Calculated properties

BaO3Pb (#74), -1% axial strain in the [100] direction / r2SCAN / strain energy 0.950 meV/atom / uniaxial tensile stress (negative in compression) -1.685 GPa
FeGePdSi (#4) / PET-OMat-S (machine-learned potential) / lowest zone-centre optic mode frequency (negative when imaginary) 88.80 1/cm
Al2Au (#225), in the Al2Cu lattice / PBE / lowest zone-centre optic mode frequency (negative when imaginary) 287.9 1/cm
CuMn6N2Zn (#123) / SevenNet-0 (machine-learned potential) (remark: without LO-TO splitting) / ω_max(Γ) 555 1/cm
ordered Sb2Te0.5Se0.5 (#164), +2.25% axial strain in the [0001] direction / PBEsol / ⟨ε_⊥⟩ -0.710 %
CaS2Sn (#166) / SevenNet-0 (machine-learned potential) (remark: without LO-TO splitting) / ω_max(Γ) 261 1/cm
Cu4Ni (#166) / PET-OMat-S (machine-learned potential) (remark: without LO-TO splitting) / ω_max(Γ) 269 1/cm
NaCl-type BiSc / PBE / elastic stiffness constant C44 20.70 GPa
SC16 AsGa, at 1 GPa / revPBE / mean atomic volume 22.5 Å3/atom [lab value: AsGa (F-43m) at ambient pressure: volume 22.59 Å³/atom (diffraction)]
wurtzite AlAs (#186) / HSE06 / calculated energy band gap 2.42 eV [lab value: AlAs (F-43m): band gap 2.17 eV (298 K)]
PdRuZn2 (#25), (010) biaxial strain, ε = -0.5% / LDA / N(E) within ~0.2 eV of E_F 0.691 states/eV per atom / Fermi-surface average of v_F 3.783 10⁵ m/s / strain energy 0.651 meV/atom / average in-plane stress (tensile positive) -1.470 GPa
Al7Rh3TiW (#149) / PET-OMAD-S (machine-learned potential) / ΔE_f -0.43 eV per atom
AlP (#166) / PBEsol / elastic stiffness constant C33 176.4 GPa / elastic stiffness constant C44 32.20 GPa / Hill-averaged Poisson ratio 0.273 / H_V (empirical estimate) 6.229 GPa / polycrystalline longitudinal sound velocity 7.630 km s⁻¹ / polycrystalline shear wave velocity 4.266 km s⁻¹ [lab value: AlP (zincblende, F-43m): Vickers hardness 9.4 GPa]
GaAl2P3 (P3m1) / PET-MAD-S 1.6 (machine-learned potential) / ΔE_f -0.67 eV per atom
N2SiZn (#160), -0.75% axial strain in the [11-20] direction / HSE06@PBE / calculated energy band gap 2.20 eV
Be (#194) / vdW-DF / mean atomic volume 7.9 Å3/atom [lab value: volume 8.11 Å³/atom (diffraction)]